Computed values

r²SCAN gives Ga3RhZr2 (space group Cm) a volume of 17.3 Å³/atom.

r2SCAN+rVV10 predicts that UCe2Tl3S6 (space group C2/m) has an energy of formation of -1.56 eV/atom.

r2SCAN+rVV10 predicts that Bi3Zn2Ba2 (space group Cmcm) has a nearest neighbours (Zn–Zn) of 2.64 Å, a nearest neighbours (Zn–Bi) of 2.77 Å, a nearest neighbours (Ba–Zn) of 3.46 Å and a nearest neighbours (Ba–Bi) of 3.55 Å.

r²SCAN predicts that Sc4Se5S (space group C2/m) has a reflectance (450 nm) of 41 %, a reflectance (550 nm) of 39 %, a reflectance (633 nm) of 34 % and a reflectance (650 nm) of 33 %.

r²SCAN predicts that Y2OSe2 (space group Ibam) has an electron density of states mass of 0.46 m_e, an effective density of conduction states at 300 K of 7.9e+18 per cm³, a distance to the next conduction band of 1.64 eV, a hole mass of 0.46 m_e, a hole density of states mass of 0.54 m_e and an effective density of valence states at 300 K of 1e+19 per cm³.

r²SCAN gives GaZn2Rh4Mg (space group P4/mmm) a permittivity at 633 nm (ε1) of -0.54 and a permittivity at 633 nm (ε2) of 13.

r2SCAN+rVV10 gives NaTlLaCl5 (space group C2/c) a volume of 31.7 Å³/atom.

r2SCAN+U gives NiZnLa2O6 (space group R-3) an electron mass (in the ab plane) of 1.2 m_e and an electron mass (along c) of 1.0 m_e.

r²SCAN predicts that ZnIr2Y5 (space group I4/mcm) has an energy of formation of -0.64 eV/atom.

r²SCAN gives Ca4Pd2Cu (space group Cm) a plasma frequency of 2.78 eV, a rms Fermi velocity of 4.54 ×10⁵ m/s, a resistivity times mean free path of 31.1 ×10⁻¹⁶ Ω m², a lowest plasma frequency of 2.45 eV, a highest plasma frequency of 3.15 eV and a resistivity times mean free path along best axis of 25.3 ×10⁻¹⁶ Ω m².

As measured, MoP (WC-type hexagonal, P-6m2) has a bulk modulus of 213 GPa (powder, 300 K, high-pressure synchrotron XRD). r²SCAN gives MoP (space group I41md) a bulk modulus of 231 GPa.

r²SCAN gives BaSrPt4Sn2 (space group P-6m2) a calculated band gap with spin-orbit coupling of 0.00 eV.

r2SCAN+rVV10 gives C6H14Cl2CuN6O4 (space group P2_1/c) a calculated band gap of 1.55 eV.

r²SCAN predicts that Zr4Ir3 (space group R-3m) has a states at the Fermi level per eV per atom of its element (Zr 4d) of 0.59 and a states at the Fermi level per eV per atom of its element (Ir 5d) of 0.33.

r2SCAN+rVV10 predicts that Bi4ZnAu3Ba2 (space group P-4m2) has a field gradient Vzz (Ba) of -1.92 ×10²¹ V/m², a field gradient's asymmetry (Ba) of 0.68, a quadrupole coupling size (Ba) of 10.9 MHz, a highest NQR line (Ba) of 5.88 MHz, a field gradient Vzz (Zn) of -1.46 ×10²¹ V/m² and a field gradient's asymmetry (Zn) of 0.00.

r²SCAN gives IrP3O9 (space group Cc) an electron density of states mass of 6.4 m_e, an effective density of conduction states at 300 K of 4.1e+20 per cm³, a distance to the next conduction band of 0.00 eV, a hole mass of 9.6 m_e, a hole density of states mass of 9.0 m_e and an effective density of valence states at 300 K of 6.8e+20 per cm³.

r²SCAN predicts that Au3Ag2Pt2 (space group C2/m) has a nearest neighbours (Pt–Pt) of 2.75 Å, a nearest neighbours (Ag–Au) of 2.82 Å and a nearest neighbours (Au–Au) of 2.84 Å.

r²SCAN predicts that AuNi2MnN (space group P4/mmm) has an interband ε2 (3 eV) of 12 and an interband ε2 (5 eV) of 8.6.

r²SCAN gives Al2IrNiCo2Mn2 (space group P-4m2) (remark: metallic, and in good metals electrons carry most of the heat) a bulk over shear modulus of 1.75, a longitudinal sound speed of 6.11 km/s, a transverse sound speed of 3.48 km/s, a mean sound speed of 3.87 km/s, a Debye temperature of 499 K and a minimum lattice thermal conductivity of 1.4 W/(m K).

r2SCAN+rVV10 gives C8H20AuClN4O2 (space group C2/c) an electron density of states mass of 5.0 m_e, an effective density of conduction states at 300 K of 2.8e+20 per cm³, a distance to the next conduction band of 0.00 eV, a hole mass of 8.8 m_e, a hole density of states mass of 10 m_e and an effective density of valence states at 300 K of 8.1e+20 per cm³.

r²SCAN predicts that GaZn2Ba (space group R-3m) has an interband ε2 (0.5 eV) of 48, an interband ε2 (0.75 eV) of 31, an interband ε2 (1 eV) of 20, an interband ε2 (1.25 eV) of 16, an interband ε2 (1.5 eV) of 17 and an interband ε2 (2 eV) of 13.

r²SCAN gives Rh6MnTi5 (space group P2/m) a nearest neighbours (Ti–Rh) of 2.62 Å and a nearest neighbours (Mn–Rh) of 2.69 Å.

r²SCAN gives Mn5V4Nb (space group P4/mmm) a resistivity times mean free path along worst axis of 334 ×10⁻¹⁶ Ω m².

r2SCAN+U gives perovskite VKF3 (space group Pm-3m) a mean electron mass of 0.54 m_e.